Computed values

MgCdZn2O4 (space group P3m1), -1% biaxial strain in the (11-20) plane; MACE-MPA-0 (machine-learned potential); volume 13.3 Å³/atom
ScInO3 (space group No. 161), -1% isotropic strain within the (10-10) plane; MACE-MPA-0 (machine-learned potential); volume 12.5 Å³/atom
MnPd2Sb (space group No. 123), P4/mmm site ordering, fraction of unlike pairs = 33%; PET-OMat-S (machine-learned potential); volume 17.2 Å³/atom [experiment: MnPd2Sb (Fm-3m): volume 16.48 Å³/atom (diffraction)]
Sn4SSe3 (space group No. 6); vdW-DF2; volume 33.3 Å³/atom
InSb, -1.2% uniaxial strain parallel to [111]; DFT-PBE; volume 36.3 Å³/atom [experiment: unstrained InSb (F-43m): volume 33.85 Å³/atom (diffraction)]
GaAl2BAs4 (space group No. 156); DFT-PBEsol; volume 20.5 Å³/atom
beta-Ge3N4; DFT-PBEsol; volume 12.4 Å³/atom
RbNaHI (space group No. 99); revPBE; volume 37.7 Å³/atom